Compound, Space group, Case, Functional, Remark, Calculated Eg^dir [eV], experiment
trigonal In3GaAl2N6, "P3m1, No. 156", +1.6% uniaxial strain along [11-20], HSE06@PBE, -, 1.277, -
orthorhombic ordered In0.5Al0.5N, "Pna2_1, No. 33", "+2% uniaxial strain along [010], other dimensions held", DFT (PBE), -, 1.392, "In0.5Al0.5N (alloy, wurtzite, P63mc): optical gap = 2.56 eV (film, sputtered on sapphire, degenerate n-type 10^20-10^21 cm-3, Burstein-Moss shifted)"
trigonal ordered W0.5Mo0.5SeTe, "P3m1, No. 156", -1% biaxial strain in the (0001) plane, GW (G0W0@PBE), -, 1.619, -
monoclinic CdSn5O6, "Pm, No. 6", -, HSE06 hybrid DFT, -, 2.151, -
HfPtS2Se2, -, "sheet, +0.8% biaxial strain in its plane", PBE0@PBE, -, 2.445, -
stishovite (silicon(IV) oxide), "P4_2/mnm, No. 136", "+2.4% uniaxial strain along [110], other dimensions held", r2SCAN meta-GGA, -, 6.161, "unstrained SiO2 (P42/mnm): optical gap = 8.75 eV (single crystal, 290 K, optical absorption threshold)"
1T-stannic sulfide, -, -3.6% uniaxial strain along [1-100], GW (G0W0@LDA), -, 2.708, unstrained SnS2 (P-3m1): smallest direct gap = 2.88 eV (optical measurement)
HfSn3O8, P2/m, -1.2% biaxial strain in the (001) plane, PBE0@PBE, -, 4.229, -
monoclinic HfO2, P21/c, "+2.4% uniaxial strain along [010], other dimensions held", HSE06+D3(BJ), -, 5.720, "unstrained HfO2 (monoclinic, P21/c): smallest direct gap = 5.61 eV (powder, 300 K, diffuse reflectance)"
trigonal ordered LuIn0.5Ga0.5O3, "P-3m1, No. 164", on the lattice of Sc2InGaO6, HSE06 hybrid DFT, -, 3.486, -
rhombohedral YbGeBiCl, "R3m, No. 160", -, rev-vdW-DF2, 4f levels left out, 0.751, -
tetragonal calcium titanium trioxide perovskite, -, -, PBE+rVV10L, -, 2.282, "CaTiO3 (orthorhombic perovskite, Pnma): smallest direct gap = 3.5 eV (Gamma-Gamma, approximate)"
trigonal TlAlPAs, "P3m1, No. 156", -, HSE06 hybrid DFT, -, 0.215, -
rhombohedral Hf3SSe5, "R3, No. 146", +0.5% biaxial strain in the (0001) plane, HSE06@PBE, -, 2.135, -
orthorhombic ordered PbZr0.5Hf0.5O3, "Pmm2, No. 25", +1.6% uniaxial strain along [001], GLLB-SC, -, 4.775, -
HfZrS2Se2, P-3m1, "+3% uniaxial strain along [1-100], other dimensions held", DFT (PBE), -, 0.516, -